DFT results

We ran DFT (PBEsol) on Heusler InCu₂Sc and found that its average volume per atom is 15.8 Å^3/atom. As measured, it has a volume of 16.09 Å³/atom (diffraction).